First-principles data

Task: estimate the DFT (PBE) result for hexagonal palladium silicide (10-10) (film thickness 22.4 Å).
Answer: work function 4.6 eV
When Pd2Si (P-62m) is measured, the work function is 5.1 eV (approximate mid-value of reported values).

Task: estimate the PET-OMAD-S (machine-learned potential) result for a neutral Pd vacancy (8-fold site) in NaYPd10 (space group P6/mmm) (36-atom cell, from the pure elements).
Answer: defect formation energy 1.4 eV

Task: estimate the DFT (PBEsol) result for Cs substituting for Ba in ThCr2Si2-type BaPd2As2 (space group I4/mmm) (1 in 5).
Answer: lattice constant a 4.393 Å, lattice constant c 11.40 Å, mean distance from the doped site to its 18 nearest neighbours 3.661 Å and change in volume per atom 6.233 %

Task: estimate the PET-OMAD-S (machine-learned potential) result for TiTaNbAl9 (space group Cm).
Answer: volume 16 Å³ per atom

Task: estimate the r2SCAN meta-GGA result for the point defect Cuᵢ⁰ in chalcopyrite zinc germanium phosphide (32-atom host supercell, chemical potentials taken from the elemental phases).
Answer: defect formation energy 2.1 eV

Task: estimate the rSCAN result for hexagonal Pt₆Si₂Ge (space group P-6) (remark: doubtful: it includes the strain energy of another functional's geometry).
Answer: energy of mixing from Pt2Ge and Pt2Si in the P-62m structure -9.064 meV/atom

Task: estimate the r2SCAN meta-GGA result for B2 CoAl (space group Pm-3m).
Answer: volume 11 Å³ per atom

Q: What does DFT (PBEsol) give for P substituting for S (next to 1 Ca and 3 Cd) in CdHgCa2S4 (space group P3m1) (25% P) (remark: doubtful)?
A: The net spin moment of the cell is 0.183 μB and the largest spin moment on one atom is 0.055 μB.

Q: What does optB88-vdW give for a two-dimensional (2D) nanosheet of monoclinic TiSnS₂Se₂ (space group C2/m) (1 monolayer)?
A: The work function is 6.1 eV.

Task: estimate the r²SCAN+D4 result for a neutral Sb vacancy (site 2 of 3) in BiSb3S2Te4 (space group Cm) (30-atom cell, from the pure elements) (remark: doubtful: it includes the strain energy of another functional's geometry).
Answer: defect formation energy 1.6 eV

Task: estimate the r²SCAN+D3(BJ) result for a sheet of beta-GaS (space group P63/mmc) (3 layers).
Answer: electron affinity 3.9 eV

Task: estimate the DFT (PBEsol) result for gamma-aluminum hydride (100) (film thickness 8.1 Å).
Answer: electron affinity 3.0 eV

Q: What does PET-OMat-S (machine-learned potential) give for rocksalt scandium antimonide (space group Fm-3m)?
A: The volume is 26 Å³ per atom.
Experimentally, ScSb (Fm-3m) has a volume of 25.14 Å³/atom (diffraction).

Q: What does HSEsol give for a two-dimensional (2D) nanosheet of In₂SeS?
A: The calculated widest gap near the Fermi level is 2.309 eV and the calculated gap between filled and empty levels is 2.309 eV.

Task: estimate the DFT (PBEsol) result for hexagonal Mo₃TlTe₃ (0001) (space group P6₃/m) (film thickness 9.1 Å).
Answer: surface energy 0.9 J/m²

Task: estimate the WC result for tetragonal Sr₂ZrRuO₆ (space group P4/mmm).
Answer: net moment 0.1 μB per atom